Within PET-OMat-S (machine-learned potential), ordered Hf0.5Ti0.5O2 (space group Pmmm) (-1.5% [010] uniaxial strain) is found to have an average volume per atom of 11.6 Å³ per atom. Within LDA, alpha-AgF2 (space group Pbca) (-1% uniaxial strain along [100]) is found to have an average volume per atom of 13.0 Å³ per atom. Experimentally, unstrained AgF2 (Pbca) has a volume of 13.80 Å³/atom (diffraction).